Formula, Space group, Case, Theory, Remark, Result, measured
B5N4P, "Imm2, No. 44", "neutral Li interstitial defect, 70 atoms per supercell, pure elements as reference", DFT (r2SCAN), -, defect formation energy 5.05 eV, -
Y4SnPTe2, "P2/m, No. 10", "neutral vacant P site, 32 atoms per supercell, pure elements as reference", r2SCAN+SOC, doubtful: it includes the strain energy of another functional's geometry, defect formation energy 4.56 eV, -
Li8N2Te, "I4_1md, No. 109", "P replacing Te, 1/4 substitution", DFT (r2SCAN), -, net spin moment of the cell 0.975 μB; largest spin moment on one atom 0.143 μB, -
ordered RhAl0.5Ga0.5, "P2_1, No. 4", -, DFT (LDA), doubtful: it includes the strain energy of another functional's geometry, energy of mixing from RhAl and RhGa in the P213 structure 0.209 meV/atom, -
ordered Sn0.2Ge0.8Se0.3S0.3Te0.4, "Amm2, No. 38", -, PET-MAD-S 1.6 (machine-learned potential), doubtful: the cell and its end members may not have kept one structure, energy of mixing from SnGe4Se3Te2 and SnGe4S3Te2 in the I4mm structure 3.151 meV/atom, -
ScTlGeBr6, "P312, No. 149", "(11-20) face, film thickness 10.5 Å", HISS+SOC, -, computed band gap 3.96 eV, -
Co4PdNi3, C2/m, "neutral Pd vacancy, 32-atom cell", PBEsol+DMFT, -, largest lasting moment of a d shell in the paramagnet 1.313 μB; largest instantaneous moment of a d shell 1.784 μB, -
BaCuBiSe3, "P2_1/m, No. 11", "(010) face, film thickness 10.4 Å", N12, -, computed band gap 0.92 eV, -
TmPd2Sn, Fm-3m, -, DFT (r2SCAN), -, density of states within about 0.4 eV of the Fermi level 1.464 states/eV per atom; spin polarisation near the Fermi level -70.52 %; largest spin moment on one atom 1.642 μB, -
ordered MgPb3Te2.5S0.5Se, "P1, No. 1", -, Hartree-Fock, -, computed band gap 5.40 eV, -
ordered In0.5Al0.5P0.5Sb0.5, "P2_1/m, No. 11", "neutral vacant Al site, 32 atoms per supercell, pure elements as reference", DFT (LDA), doubtful: it includes the strain energy of another functional's geometry, defect formation energy 1.87 eV, -
Pd2GeO6, "C2/m, No. 12", "freestanding sheet, 2L", r2SCAN+D3(BJ), -, hole mass (harmonic mean over directions) 2.666 m_e, -
ordered Cu2HgSnSe0.5S0.5Te3, "Cm, No. 8", -, MACE-MPA-0 (machine-learned potential), -, transverse speed of sound in a polycrystal 1.579 km/s; elastic Debye temperature 171.1 K, -
CaV3O8, "C2/m, No. 12", -, DFT-PBEsol, -, energy of formation -2.57 eV/atom, -
ordered ZnS0.5Te0.5, "Cm, No. 8", "neutral antisite S on the Zn sublattice (site 2 of 6), 36-site supercell", B3LYP, -, computed widest gap near the Fermi level 1.572 eV; computed gap between filled and empty levels 1.572 eV, undoped ZnS0.5Te0.5 (alloy): band gap 2.36 eV
SrCdAsI, "R-3m, No. 166", -, rVV10, -, lowest optical phonon at the zone centre (negative if imaginary) 26.66 cm⁻¹, -
Ag3PSe4, Pmn21, "Ge substituting for Ag (site 2 of 2), 1 in 12", DFT-PBEsol, -, substitution energy 0.74 eV, -
RuSe2, "C2/m, No. 12", -, rev-vdW-DF2, -, computed band gap 0.00 eV, "RuSe2 (Pa-3): band gap 0.76 eV (single crystal, optical absorption)"
InGa5AlAs7, "R3m, No. 160", "neutral F interstitial defect, 42 atoms per supercell, pure elements as reference", DFT (LDA), doubtful: it includes the strain energy of another functional's geometry, defect formation energy -3.05 eV, -
Ta7Mo, "Pmmm, No. 47", "neutral vacant Ta site (site 4 of 5), 32-site supercell", DFT-PBEsol, -, density of states within about 0.4 eV of the Fermi level 1.161 states/eV per atom, -
Hf3Si2, P4/mbm, "Mo substituting for Si, 1 in 12", r2SCAN+SOC, doubtful: it includes the strain energy of another functional's geometry, substitution energy 3.48 eV, -
stannite-type Cu2HgSnTe4, -, "Fe replacing Cu, 1/8 substitution", BLYP, doubtful: it includes the strain energy of another functional's geometry, substitution energy 0.39 eV, -
MgPbS2, "C2/m, No. 12", "(100) face, film thickness 14.0 Å", r2SCAN+rVV10, doubtful: it includes the strain energy of another functional's geometry, surface energy 0.35 J/m2, -
HfVAu4, P4/mmm, "(110) surface, 7.4 Å film", DFT-PBEsol, -, mean distance to the nearest neighbour 2.775 Å; distance between the film's outermost nuclei 4.963 Å; shortest distance between two atoms 2.679 Å, -
ordered MoTe0.25S1.75, "R3m, No. 160", -, vdW-DF-cx, doubtful: it includes the strain energy of another functional's geometry, energy of mixing from MoS2 and MoTe2 in the R3m structure 12.24 meV/atom, -
InAl2P2As, "I-4m2, No. 119", -, r2SCAN+D4, -, volume 22.7 Å³/atom, -
H2MoO3Cl2, "Pmn2_1, No. 31", "Ta replacing Mo, 1/4 substitution", hybrid DFT (HSE06), doubtful: it includes the strain energy of another functional's geometry, substitution energy -0.88 eV, -
Ta2Nb5Pd, I4/mmm, "neutral Ta-on-Pd antisite, 32-atom cell", DFT (r2SCAN), -, density of states within about 0.4 eV of the Fermi level 1.038 states/eV per atom, -
VSe2H, -, freestanding sheet, DFT-PBEsol, -, ionization energy 5.76 eV, -
Hf4TiVN4, Cm, -, hybrid DFT (HSE06), -, density of states within about 0.4 eV of the Fermi level 0.330 states/eV per atom, -
KHS, "Cmcm, No. 63", -, hybrid DFT (HSE06), -, computed widest gap near the Fermi level 4.280 eV; computed gap between filled and empty levels 4.280 eV, -
alpha-NiMoO4, "C2/m, No. 12", "Cr replacing Ni (site 2 of 2), 1/4 substitution", DFT (LDA), -, net spin moment of the cell 8 μB; largest spin moment on one atom 2.473 μB, -